Simulation summary

[HSEsol] CdCs2F4 [I4/mmm, #139]: bulk modulus = 39 GPa
[HISS] ordered CaNiSi0.75Ge0.25 [R3, #146], (0001) biaxial strain, ε = +1.5%: calculated band gap = 0.00 eV
[DFT (LDA)] AlNiRhMn [Pmmm, #47]: density of states within about 0.2 eV of the Fermi level = 0.409 states/eV per atom, mean Fermi velocity = 4.330 10⁵ m/s, spin polarisation near the Fermi level = 5.56 %, largest spin moment on one atom = 3.373 μB, magnetocrystalline anisotropy (positive for an easy axis) = -0.094 meV/atom, magnetocrystalline anisotropy per volume (positive for an easy axis) = -1.239 MJ/m³
[DFT-r2SCAN] ordered HfSi0.5Ge0.5O4 [Cmmm, #65]: density = 7.736 g/cm³, mean distance to the nearest neighbour = 1.867 Å, lattice constant a = 6.399 Å, lattice constant b = 6.552 Å, lattice constant c = 5.997 Å, mean distance from the Si site to its 6 nearest neighbours = 1.832 Å
[r2SCAN-L] Sn2RbCsO3 [R-3m, #166], [1-100], [0001] shear strain component = +3.6%: electron effective mass = 0.34 m_e
[DFT-HSE06] La2O3 [Pnma, #62]: volume = 15.8 Å³/atom [expt.: La2O3 (Ia-3): volume = 18.62 Å³/atom (diffraction)]
[r2SCAN+rVV10] Al6Ga2Mn [P-62m, #189], +2% uniaxial strain parallel to [0001]: volume = 15.5 Å³/atom
[DFT-PBEsol] MgPd2Y3 [P4/mmm, #123]: volume = 22.5 Å³/atom
[DFT-r2SCAN] alpha′-Ga2S3 [Cc, #9]: electron effective mass = 0.28 m_e
[PET-OMat-S (machine-learned potential)] SnMg2F6 [P-62m], +1% uniaxial strain along [0001]: volume = 14.3 Å³/atom
[HSE03] CrVO4-type PVO4 [Cmcm, #63], parallel (FM) spin order: magnetic moment = 0.33 μB/atom
[DFT-r2SCAN] CuFeTi3 [Fmmm, #69]: volume = 15.0 Å³/atom
[rev-vdW-DF2] Hf2SnS4Te2 [P3m1]: volume = 25.3 Å³/atom
[PET-MAD-S 1.6 (machine-learned potential)] HgTa3 [Pm-3n, #223]: shear modulus (Hill average) = 37.76 GPa, Young's modulus (Hill average) = 105.8 GPa, elastic constant C11 = 315.8 GPa, elastic constant C12 = 106.8 GPa, elastic constant C44 = 15.96 GPa, Poisson's ratio (Hill average) = 0.400
[DFT-PBEsol] Ta2B [I4/mcm, #140], +3% uniaxial strain parallel to [100]: density of states within about 0.2 eV of the Fermi level = 0.483 states/eV per atom, energy relative to the unstrained cell = 16.39 meV/atom, uniaxial stress, positive in tension = 12.66 GPa
[optPBE-vdW] NiPtMo2Si2 [F-43m, #216]: magnetic moment = 0.21 μB/atom
[MS-PBEl] Ga6Co5 [Immm, #71] (remark: doubtful: it includes the strain energy of another functional's geometry): formation energy = -0.31 eV/atom
[SCAN0] ordered In0.25Ga0.75P0.5Sb0.5 [Cc, #9] (remark: doubtful: it includes the strain energy of another functional's geometry): energy relative to the Cmm2 order = 6.895 meV/atom
[DFT-r2SCAN] ULi4Na2O6 [P-3m1, #164]: hole mass (harmonic mean over directions) = 3.197 m_e
[DFT (LDA)] HfAuCuIn [F-43m], on the lattice of HfPdCuIn (remark: doubtful): mean Fermi velocity = 7.204 10⁵ m/s
[DFT-PBEsol] NiCo3 [P-6m2, #187], at 4 GPa: volume = 10.2 Å³/atom
[rVV10] C6H4F8N2O6 [P-1, #2], -1.5% uniaxial strain parallel to [100]: energy relative to the unstrained cell = 0.196 meV/atom, uniaxial stress, positive in tension = -0.345 GPa
[TASK] W2TaS2Se4 [P3m1, #156]: calculated band gap = 0.00 eV
[DFT-r2SCAN] AlMn3Ta2 [Cmmm, #65], lattice fixed to that of V2Mn3Al: density of states within about 0.2 eV of the Fermi level = 0.460 states/eV per atom, spin polarisation near the Fermi level = -84.59 %, largest spin moment on one atom = 1.190 μB